Calculated properties

Calculations on C14H10Sb4 in P-1 with r2SCAN+D4 yield a calculated E_g of 0.00 eV.
Experiment gives unstrained ZrO2 (monoclinic, P21/c) a band gap of 5.83 eV (direct). With Hartree-Fock, we obtain for monoclinic ZrO2 ([010], [100] shear strain component = +4.5%) a calculated E_g of 13.98 eV.
With r²SCAN, we obtain for Co4VHf3 in P4/mmm (ε_biax = +2% in the (001) plane, all other strains zero) a calculated E_g of 0.00 eV.
With LDA, we obtain for Al3Ga4As7 in R3 (at p = 4 GPa) (remark: doubtful: the result may owe much to the strain of another method's geometry) a calculated E_g of 1.29 eV.
Calculations on ordered Hg0.8Cd0.2Se0.1S0.5Te0.4 in Cm with HSE06 yield a calculated E_g of 0.00 eV.
With HSE06+D3(BJ), we obtain for C14H14N4S6 in P-1 a calculated E_g of 1.18 eV.
With HSE12, we obtain for ordered Mg0.5Hg0.5S0.25Se0.75 in P3m1 a calculated E_g of 1.27 eV.
With HSE06, we obtain for Sc2V2O7 in C2/m (spins ferromagnetic) a calculated E_g of 1.29 eV.
Calculations on Ta3ZrO6 in R-3 with GW (G₀W₀@PBEsol) yield a calculated E_g of 1.95 eV.
With BLYP, we obtain for ordered CuIn0.5Al0.5O2 in P2/m (+1% equibiaxial strain in (100)) a calculated E_g of 1.18 eV.
Experiment gives unstrained Ba0.5Sr0.5Nb2O6 (tetragonal tungsten bronze, P4bm) a band gap of 3.26 eV (ceramic, spectroscopic ellipsometry). Calculations on ordered Ba0.5Sr0.5Nb2O6 in P2/m (-1.2% equibiaxial strain in (100)) with LDA yield a calculated E_g of 2.65 eV.
Experimentally, Kr (solid, Fm-3m) has a band gap of 11.7 eV (20 K, optical absorption). Calculations on Kr in Fm-3m with LDA yield a calculated E_g of 6.78 eV.
Calculations on SrPb4Te5 in R-3m (ε_biax = +1.6% in the (0001) plane, all other strains zero) with LDA yield a calculated E_g of 0.99 eV.
Calculations on C20H13Br2P in P-1 with TASK yield a calculated E_g of 3.49 eV.
Calculations on GaAg2ScS4 in P1 with PBEsol yield a calculated E_g of 1.67 eV.
With GW (G₀W₀@HSE06), we obtain for MnKSb in P4/nmm a calculated E_g of 1.80 eV.